DFT results

Calculations on a V_Hf^0 center in a sheet of Br1 H1 Hf1 Se1 (36-atom cell) with EV93 (remark: doubtful) yield an ionisation energy of 5.80 eV. Calculations on Co3 Cu6 Ni1 in C2 with HSE06 hybrid DFT (remark: doubtful: it includes the strain energy of another functional's geometry) yield a ΔH_mix relative to Co2Cu3 (Immm) and Ni2Cu3 (Immm) of -9.734 meV atom⁻¹. Calculations on Sc3 Se2 in Pnma with DFT (PBEsol) yield a DOS near E_F (about ±0.4 eV) of 0.652 states/eV per atom. Calculations on Ba1 O9 Pb1 Sr2 Zr2 in P3m1 with r2SCAN meta-GGA yield a volume of 14.8 Å3/atom. With r2SCAN meta-GGA, we obtain for a Zn_Al center (next to 1 Ni and 7 Ru) in Al7 Ni1 Ru6 in R-3 (1 in 14) a DOS near E_F (about ±0.4 eV) of 0.678 states/eV per atom. Calculations on a two-dimensional crystal of Ca1 Cl1 O1 in C2/m (1 layer) with HISS yield a computed direct band gap of 6.542 eV and a hole eff. mass (directional harmonic avg.) of 1.602 m_0. Calculations on the (010) facet of Pt5 Ta1 in Cmmm (11.8 Å film) with HSE06 hybrid DFT yield a computed E_g of 0.00 eV. Calculations on Ba2IrO4 in P4/mmm with r2SCAN meta-GGA (remark: not the ground state) yield a maximum local spin moment of 1.355 μ_B. Experiment gives Ba2IrO4 (I4/mmm) an ordered moment of 0.34 μB (for Ir, muon spin rotation). Calculations on a neutral Pt vacancy (site 2 of 5) in Pt5Pd7 in Cm (36-atom cell) with DFT (PBEsol) yield a DOS near E_F (about ±0.4 eV) of 1.561 states/eV per atom. Calculations on a neutral K vacancy (3-fold site) in KBiO3 in Pn-3 (60-atom cell) with HSE06 hybrid DFT yield a computed largest spacing between adjacent energy levels near the Fermi level of 1.877 eV, a computed energy gap between occupied and unoccupied states of 0.000 eV, a net spin magnetic moment per cell of 1 μ_B and a maximum local spin moment of 0.075 μ_B. In the lab, undoped KBiO3 (phase not stated) shows a band gap of 2.04 eV. Calculations on a neutral Fr interstitial in Fr2NbF6 in P-3m1 (27-atom cell) with DFT (PBEsol) yield a DOS near E_F (about ±0.4 eV) of 0.681 states/eV per atom. Calculations on a Mo_Cr center in Co7 Cr1 in Fm-3m (1 in 4) with r2SCAN meta-GGA yield an energy of substitution of 0.08 eV. Calculations on an As_Al center (next to 3 C) in Al6 C3 N2 in R-3m (1 in 18) with r2SCAN+rVV10 (remark: doubtful: the moment doesn't fit the electron count, so bands are partly filled on this k-mesh) yield a net spin magnetic moment per cell of 0.708 μ_B and a maximum local spin moment of 0.033 μ_B. Calculations on a Ca_K center in ordered K0.2Na0.8I in Immm (1 in 5) with EV93 yield a computed largest spacing between adjacent energy levels near the Fermi level of 4.343 eV and a computed energy gap between occupied and unoccupied states of 0.000 eV. With r2SCAN+SOC, we obtain for the (100) surface of CaPt3Si in I4mm (8.0 Å film) an electron work function of 4.10 eV. With DFT (PBEsol), we obtain for the (010) surface of Pd4Au3 in Immm (5.9 Å film) a DOS near E_F (about ±0.2 eV) of 1.321 states/eV per atom. Calculations on Al1 C2 Sb1 Zr4 in P-6m2 with DFT (PBEsol) (remark: without LO-TO splitting) yield an ω_max(Γ) of 573 cm-1. Calculations on a v_Co^0 center (7-fold site) in Co5 Sb5 V4 in I-4 (28-atom cell) with SOGGA11 yield a computed energy gap between occupied and unoccupied states of 0.000 eV. With HISS, we obtain for ordered Mg0.8Zn0.2Rh in P4/mmm a DOS near E_F (about ±0.4 eV) of 0.336 states/eV per atom. With r2SCAN+rVV10, we obtain for Co1 Ir1 W2 in P4/mmm a DOS near E_F (about ±0.4 eV) of 0.515 states/eV per atom. With r2SCAN+rVV10, we obtain for the (110) facet of Al2 Ti1 V1 in P4/mmm (5.8 Å film) (remark: doubtful) a DOS near E_F (about ±0.2 eV) of 0.472 states/eV per atom, a spin polarization near the Fermi level of -31.52 % and a maximum local spin moment of 1.916 μ_B. Calculations on a Ni_Cr center in Cr1 H5 Rb2 in P4/mmm (1 in 4) with HSE06 hybrid DFT (remark: not the ground state) yield an a-axis lattice constant of 6.210 Å, a cell parameter along the c axis of 3.707 Å, an average distance from the dopant site to its 6 nearest neighbors of 1.643 Å and a volume change per atom of -1.778 %. With vdW-DF3-opt2, we obtain for Pd2 Pt3 Te1 in C2/m a volume of 16.5 Å3/atom. With HSE06 hybrid DFT, we obtain for an Al_i^0 center in Al1 Ga2 N3 in P31m (36-atom cell) a computed largest spacing between adjacent energy levels near the Fermi level of 1.977 eV and a computed energy gap between occupied and unoccupied states of 0.000 eV. Experiment gives Al1 Ga2 N3 (alloy, P63mc) a band gap of 4.09 eV (film, photoluminescence peak).